Within WC, Cd5Hg3S8 in P3m1 is found to have a theoretical band gap of 0.4 eV. Within r²SCAN+D3(BJ)-ATM, orthorhombic BeZnTe2 in Pmn21 (+2.4% uniaxial strain along [001], other dimensions held) (remark: doubtful: the k-points may have missed a band edge, or a crossing of bands) is found to have a theoretical band gap of 2.4 eV. trigonal RbHgBiBr6 in P312 was studied in DFT (LDA), where its theoretical band gap equals 2.4 eV. orthorhombic ordered Sn0.25Si0.25Ge0.5 in Pmm2 was studied in hybrid DFT (HSE06), where its theoretical band gap equals 0.2 eV. Within HISS, orthorhombic Zr4PbGe in Imma is found to have a theoretical band gap of 0.0 eV. monoclinic YHTeSe in Pm was studied in HSE06+D3, where its theoretical band gap equals 1.7 eV. Within hybrid DFT (HSE06), tetragonal Mg2AgInSe4 in I-42m (at 4 GPa) is found to have a theoretical band gap of 2.4 eV. Within PBEsol0, trigonal CsTiO6I in P312 is found to have a theoretical band gap of 4.3 eV. Within hybrid DFT (HSE06), hexagonal YGa2 in P6/mmm is found to have a theoretical band gap of 0.0 eV. Experimentally, it has a band gap of 0 eV (C32, a metal, no gap). hexagonal Al4SiC4 in P63mc was studied in PBE0, where its theoretical band gap equals 2.7 eV. As measured, it has a band gap of 2.5 eV (hexagonal wurtzite-type Al4SiC4, phase modulated spectroscopic ellipsometry). rhombohedral Al2NP in R3m (-3.6% biaxial strain in the (0001) plane, other dimensions held) was studied in rev-vdW-DF2, where its theoretical band gap equals 0.0 eV. Within DFT (PBEsol), AgZnF3 in Pm-3m is found to have a theoretical band gap of 1.3 eV. Within SCAN+rVV10, moganite (SiO2) (+1% biaxial strain in the (010) plane) is found to have a theoretical band gap of 6.5 eV. Experiment gives unstrained SiO2 (quartz, P3121) a band gap of 9.0 eV (approximate). Within hybrid DFT (HSE06), orthorhombic MoTaW4 in Cmmm is found to have a theoretical band gap of 0.0 eV. Within PBEsol+SOC, AlCoRhNi in Pmmm is found to have a theoretical band gap of 0.0 eV. Within PBEsol+D3(BJ), rhombohedral CdAlAsSe in R3m (on the lattice of ZnAlAsSe) is found to have a theoretical band gap of 1.7 eV. Within TM, LiInO2 in R3m is found to have a theoretical band gap of 2.2 eV. In the lab, LiInO2 (I41/amd) shows an optical gap of 4.0 eV (from a Tauc plot, at an unstated temperature, by diffuse reflectance, on a powder). Within hybrid DFT (HSE06), GaAl3Sb3As in Pmm2 (+1.5% biaxial strain in the (100) plane, other dimensions held) is found to have a theoretical band gap of 1.1 eV. Cs3In2I5 in C2/m was studied in HSEsol, where its theoretical band gap equals 3.1 eV. monoclinic Ba2Cu2HfSe3S2 in C2/m was studied in WC, where its theoretical band gap equals 0.1 eV. rhombohedral ordered Sn0.9Si0.1 in R3m (+3% biaxial strain in the (0001) plane) was studied in DFT (r2SCAN), where its theoretical band gap equals 0.0 eV. Within hybrid DFT (HSE06), VRhGa in I4mm is found to have a theoretical band gap of 0.0 eV. triclinic Cs2KRbAgAuP2 in P1 was studied in hybrid DFT (HSE06), where its theoretical band gap equals 1.6 eV. Within HSE12s, ZrSSe in P3m1 (+1% biaxial strain in the (0001) plane) is found to have a theoretical band gap of 1.4 eV. In the lab, unstrained ZrSSe (alloy, P-3m1) shows a band gap of 1.32 eV (optical absorption).